Ca2Cu2PAs (space group P-6m2), +1.6% strain applied along the [1-100] axis; r²SCAN; ΔE vs. the undeformed cell: 2.410 meV/atom; σ_uniaxial (tensile > 0): 2.569 GPa
fluorite-type strontium chloride, uniaxial strain ∥ [110]: -2.4%, transverse dimensions constant; rev-vdW-DF2; lowest optical phonon frequency at Γ (imaginary shown as negative): 146.1 cm⁻¹
Na2TaNbO6 (space group Imm2); MACE-MPA-0 (machine-learned potential) (remark: without LO-TO splitting); highest Γ-point phonon frequency: 927 cm⁻¹
MnPt5 (space group P2/m); PBEsol+DMFT; computed bandgap energy: 0.00 eV
Sn3Si5GeC3 (space group Cm), (001) plane strained biaxially by +3%, remaining dimensions unchanged; r²SCAN (remark: without LO-TO splitting); highest Γ-point phonon frequency: 694 cm⁻¹
BeCu2GeTe4 (space group I-42m), on the lattice of BeCu2SiTe4; DFT-LDA; density of electronic states g(E) within roughly 0.2 eV on either side of the Fermi level: 0.163 states/eV per atom
IGZO (space group R3m), -2% strain applied along the [0001] axis; HSE; computed bandgap energy: 3.09 eV; vs observed: unstrained InGaZnO4 (R-3m): band gap = 3.27 eV (powder, optical gap)
Mn3Ga2Al (space group Cmmm), +1.5% shear strain between [010] and [001]; HSE; computed bandgap energy: 0.00 eV
AgZnAsO4 (space group I-4); HSE; computed bandgap energy: 2.81 eV
VSn2S3Se3 (space group R3), -1.2% biaxial strain in the (0001) plane; r2SCAN+D3(BJ); strain component in the direction normal to (0001): 1.054 %
Rb2HI (space group P4/mmm); PET-OMAD-S (machine-learned potential) (remark: doubtful: the cell and its end members may not have kept one structure); alloy formation enthalpy from the Fm-3m parent compounds RbI and RbH: 91.44 meV/atom
K4Li4Te3Se (space group Pm); CAM-B3LYP; computed bandgap energy: 5.88 eV
Ba2ZnAl7 (space group P-4m2); r²SCAN; a-axis lattice constant: 4.535 Å; cell parameter along the c axis: 11.36 Å; crystal density: 3.759 g cm⁻³; mean NN distance: 2.861 Å
dipotassium ditelluride (space group Pbam), (001) in-plane biaxial strain of -2.4%; r²SCAN; a-axis lattice constant: 5.489 Å; lattice constant b: 10.56 Å; cell parameter along the c axis: 4.794 Å; crystal density: 3.984 g cm⁻³; mean NN distance: 3.131 Å; minimum distance from Te to its nearest neighbors: 2.856 Å
HfZr3Nb4N4 (space group I4mm); r2SCAN+SOC; density of electronic states g(E) within roughly 0.4 eV on either side of the Fermi level: 0.462 states/eV per atom
ZrGeO4 (space group Cmmm); r²SCAN; a-axis lattice constant: 6.523 Å; lattice constant b: 6.678 Å; cell parameter along the c axis: 3.062 Å; crystal density: 5.673 g cm⁻³; mean NN distance: 1.936 Å; mean nearest-neighbour (NN) distance of zirconium for a coordination number of 6: 2.082 Å